{"formula": "orthorhombic Y3Pd7Au2", "sg": "#65", "xc": "DFT-r2SCAN", "volume [Å³/atom]": 17.6}
{"formula": "hexagonal YMgGa", "sg": "#194", "xc": "DFT-r2SCAN", "volume [Å³/atom]": 22.6, "measured": "YMgGa (P-62m): volume = 22.47 Å³/atom (293 K, diffraction)"}
{"formula": "tetragonal DyCu2Si2", "sg": "#129", "xc": "DFT-r2SCAN", "volume [Å³/atom]": 15.5}
{"formula": "triclinic PbC2N2H7I2Br", "sg": "#1", "xc": "optB86b-vdW", "volume [Å³/atom]": 17.2}